Within DFT (LDA), 1T-HfS2 (space group P-3m1) is found to have a calculated energy band gap of 0.5 eV. When it is measured, the band gap is 2.0 eV (indirect). Within HSE06@PBE, ordered ZnS0.5Se0.5 (space group R3m) is found to have a calculated energy band gap of 2.6 eV. Within DFT-PBE, HINaRb (space group P4mm) is found to have a calculated energy band gap of 3.3 eV. Within DFT-PBE, As2LuPZn3 (space group P-6m2) (+1% uniaxial strain parallel to [0001]) is found to have a calculated energy band gap of 0.8 eV. AuPd2 (space group Immm) (applied [100]–[010] shear of +6.75%) was studied in PBEsol+SOC, where its calculated energy band gap equals 0.0 eV. Within DFT-r2SCAN, hexagonal WO3 (space group P6/mmm) is found to have a calculated energy band gap of 0.9 eV. Measurements on WO3 (P6/mmm) find a band gap of 2.81 eV (nanostructure, UV-vis diffuse reflectance). Within PBE+U, gadolinium orthogallate (GdGaO3) (space group R3c) is found to have a calculated energy band gap of 3.4 eV. BrNTc (space group P-6m2) was studied in DFT-HSE06, where its calculated energy band gap equals 0.0 eV. Within DFT-PBEsol, Ga3P2Sb (space group P2/m) (keeping the Ga3As2Sb lattice) is found to have a calculated energy band gap of 0.0 eV. As measured, Ga3P2Sb (alloy, F-43m) has a band gap of 1.65 eV (film). Within LAK, GeCP2H5I3 (space group Amm2) is found to have a calculated energy band gap of 1.3 eV. BiCuOSe (space group P4/nmm) (P = 10 GPa) was studied in DFT-HSE06, where its calculated energy band gap equals 1.4 eV. In the lab, BiCuOSe (ZrSiCuAs type, P4/nmm) at ambient pressure shows a band gap of 0.8 eV (approximate). C6Si5Sn (space group P3m1) (+3% uniaxial strain parallel to [0001]) was studied in DFT-PBEsol, where its calculated energy band gap equals 0.5 eV. Within optB88-vdW, ordered In0.5Ga0.5N (space group P3m1) (+2% (10-10) biaxial strain, out-of-plane dimension fixed) is found to have a calculated energy band gap of 0.0 eV. Experiment gives In0.5Ga0.5N (alloy, wurtzite, P63mc) a band gap of 1.75 eV (film, 295 K, optical absorption). ordered Cd0.5Zn0.5Te (space group P-4m2) (-1.2% isotropic strain within the (110) plane) was studied in DFT-r2SCAN, where its calculated energy band gap equals 1.3 eV. A nanosheet of ordered In0.5Ga0.5Se (-1.6% in-plane uniaxial strain perpendicular to the shortest lattice vector) was studied in DFT (LDA), where its calculated energy band gap equals 1.4 eV. xenotime yttrium phosphate (keeping the LuPO4 lattice) was studied in DFT-PBE, where its calculated energy band gap equals 6.1 eV. When unstrained YPO4 (I41/amd) is measured, the optical gap is 8.55 eV (powder, 7 K, exciton peak in VUV luminescence excitation spectrum).